[SevenNet-l3i5 (machine-learned potential)] Sr3MgNb2O9 in P-3m1, no. 164, +0.5% uniaxial strain along [11-20]: E_strain = 0.183 meV atom⁻¹, uniaxial stress σ (positive in tension) = 0.882 GPa
[GGA-PBEsol] PdCd2 in I4/mcm (remark: doubtful): electronic DOS in a window of about ±0.2 eV centered on the Fermi energy = 0.258 states/eV per atom
[GGA-PBE] Pt3NiGe2Si2 in Pm, no. 6: shortest Ni nearest-neighbour distance = 2.428 Å, longest Ni bond length in the first coordination shell = 3.041 Å
[PBE+D3(BJ)] InGaZnO4 in R3m, no. 160, +1.5% biaxial strain in the (0001) plane: calculated E_gap = 1.07 eV; vs experiment: unstrained InGaZnO4 (R-3m): band gap 3.5 eV (single crystal)
[rev-vdW-DF2] cubic fluorite SnO2 (remark: doubtful): electronic DOS in a window of about ±0.2 eV centered on the Fermi energy = 0.009 states/eV per atom
[bond-order (force field)] GaAs, +1.5% shear strain between [110] and [001] (remark: without LO-TO splitting): top zone-centre optical mode = 306 1/cm; vs experiment: unstrained GaAs (F-43m): highest zone-centre phonon 267.5 cm⁻¹ (zone-centre TO phonon)
[GGA-PBEsol] Li4SiO4 in Cmcm, no. 63, on the lattice of Li4GeO4: conduction-band effective mass = 0.59 m_e
[GGA-PBEsol] RuCoAl2 in P4/mmm, no. 123: B_0 = 204 GPa